Q: What does r2SCAN give for BaPtAs2O5 (space group Pnma)?
A: The calculated least direct gap is 3.11 eV.

Q: What does r2SCAN+rVV10 give for Ti2CN4 (space group P-1)?
A: The volume is 12 Å³ per atom.

Task: estimate the PBEsol+DMFT at 600 K with a fixed double counting, paramagnetic result for Ca3Fe2B4C4AsP (space group Aea2) (double counting: fixed, bands: pbesol, kelvin: 600).
Answer: paramagnet's gap by DMFT 0.0 eV, mass enhancement by DMFT 1.98, electronic heat capacity coefficient γ by DMFT, per formula unit 14.9 mJ/(mol K²), paramagnet's largest lasting local moment along one axis by DMFT 0.82 μB and largest instantaneous local moment along one axis by DMFT 1.97 μB

Task: estimate the r2SCAN result for monoclinic Ru3O4 (space group P2_1/c, No. 14).
Answer: density 7.99 g/cm³, energy above competing phases 95 meV/atom, cohesive energy 5.25 eV/atom and states at Fermi level 0.49 per eV per atom

Q: What does r2SCAN+U give for triclinic CaCu3HfTc3O12 (space group P1, No. 1)?
A: The gain of the lowest order found, collinear or not, over the try's own is 0.0 meV per magnetic atom, the gain of a non-collinear order with the crystal held is 0.0 meV per magnetic atom, the gain of a non-collinear order over the lowest collinear one is 0.0 meV per magnetic atom, the gain of a non-coplanar order over the lowest flat or collinear one is 0.0 meV per magnetic atom, the magnetisation with spins free to turn is 0.00 T and the net moment per magnetic atom with spins free to turn is 0.00 μB.

Task: estimate the G0W0@r2SCAN (with r2SCAN's spin-orbit coupling added) result for HgCd3S4 (space group P-43m).
Answer: calculated least direct gap by G0W0 with spin-orbit coupling 1.77 eV and calculated excess of the least direct gap over the band gap by G0W0 with spin-orbit coupling 0.00 eV

Task: estimate the r2SCAN result for the (211) surface of NaAgSn2F10·2H2O (space group C2/m).
Answer: surface energy 0.2 J/m²

Q: What does r2SCAN+rVV10 give for triclinic Cu2SeO6 (space group P-1, No. 2)?
A: The largest atomic moment is 0.65 μB, the magnetisation is 0.00 T and the lead of parallel spins over the best other order is -21 meV per magnetic atom.

Q: What does r2SCAN give for Fe3N2S (space group Cmc21)?
A: The calculated least direct gap is 0.28 eV.

Q: What does r2SCAN+rVV10 give for BaWC2 (space group P4/nmm)?
A: The net magnetic moment is 0.0 μB per atom.

Q: What does r2SCAN give for BaCdSb2 (space group P42/mmc)?
A: The net magnetic moment is 0.0 μB per atom.

Task: estimate the r2SCAN result for Mn3Fe3Si2B (space group P-62m).
Answer: bulk modulus 155 GPa

Task: estimate the r2SCAN result for hexagonal CoMoN2 (space group P6_3/mmc, No. 194) (non-spin-polarized).
Answer: bulk modulus 344 GPa

Task: estimate the r2SCAN+U+rVV10 result for monoclinic FeRhO2(SO4) (space group P2_1/c, No. 14).
Answer: formation energy -1.4 eV per atom

Task: estimate the r2SCAN+rVV10 result for tetragonal Mo3As5 (space group P-4n2, No. 118).
Answer: formation energy -0.1 eV per atom

Q: What does r2SCAN+rVV10 give for trigonal NbNi3Se5 (space group P-3, No. 147)?
A: The largest atomic moment is 1.14 μB, the magnetisation is 0.02 T and the size of the spin polarisation at Fermi level is 25 %.

Task: estimate the r2SCAN+U, by a search for non-collinear orders result for rhombohedral IrWO6 (space group R-3, No. 148).
Answer: net moment with spins free to turn 0.00 μB per formula unit

Task: estimate the r2SCAN+U result for orthorhombic BiFe2O5 (space group Pbam, No. 55).
Answer: bulk modulus 111 GPa

Task: estimate the DD-r2SCANH with spin-orbit coupling result for Y2O3 (space group R-3c).
Answer: excess of the least direct gap over the band gap by DD-r2SCANH 0.10 eV

Q: What does r2SCAN+rVV10 give for triclinic CrHfNSe2 (space group P-1, No. 2)?
A: The density is 7.77 g/cm³, the energy above competing phases is 27 meV/atom and the cohesive energy is 5.49 eV/atom.

Q: What does r2SCAN+rVV10 give for SnSe3 (space group P1)?
A: The volume is 26 Å³ per atom.

Q: What does r2SCAN give for the (210) surface of Ga8BiAs6N (space group F-43m)?
A: The surface energy is 0.6 J/m².

Q: What does r2SCAN give for D019 Fe3Ge (space group P63/mmc)?
A: The volume is 12 Å³ per atom.
In the lab, it shows a volume of 12.21 Å³/atom (diffraction).

Task: estimate the r2SCAN result for rhombohedral AuRuO2 (space group R-3m, No. 166).
Answer: largest atomic moment 0.71 μB, magnetisation 0.23 T, size of the spin polarisation at Fermi level 100 % and lead of parallel spins over the best other order 144 meV per magnetic atom

Q: What does r2SCAN give for tetragonal Mn2NiGe (space group I-4m2, No. 119)?
A: The magnetisation with spins free to turn is 0.00 T and the lead of the lowest order, collinear or not, over parallel spins is 203 meV per magnetic atom.

Q: What does r2SCAN give for ScGaO (space group P4/nmm)?
A: The density is 4.53 g/cm³, the energy above competing phases is 147 meV/atom, the cohesive energy is 5.46 eV/atom and the states at Fermi level is 0.34 per eV per atom.

Q: What does r2SCAN give for monoclinic Sr3ZrSe5 (space group P2_1/c, No. 14)?
A: The density is 4.74 g/cm³, the energy above competing phases is 108 meV/atom and the cohesive energy is 4.64 eV/atom.

Task: estimate the r2SCAN+U+rVV10 result for triclinic Bi2NiO5 (space group P-1, No. 2).
Answer: density 8.33 g/cm³ and energy above competing phases 48 meV/atom

Q: What does r2SCAN give for h-YFeO3 (space group P6_3cm, No. 185)?
A: The calculated band gap is 1.3 eV.
Measurements on YFeO3 (Pnma) find a band gap of 2.6 eV (n-type electrode).

Q: What does r2SCAN give for cubic LaTi4Sb12 (space group Im-3, No. 204)?
A: The formation energy is -0.3 eV per atom.

Task: estimate the r2SCAN result for trigonal Zr9C (space group P-3m1, No. 164).
Answer: density 6.37 g/cm³, energy above competing phases 24 meV/atom, cohesive energy 6.08 eV/atom and states at Fermi level 0.63 per eV per atom

Task: estimate the r2SCAN result for α-CsHF2 (112) (space group I4/mcm, No. 140).
Answer: ionization potential 7.3 eV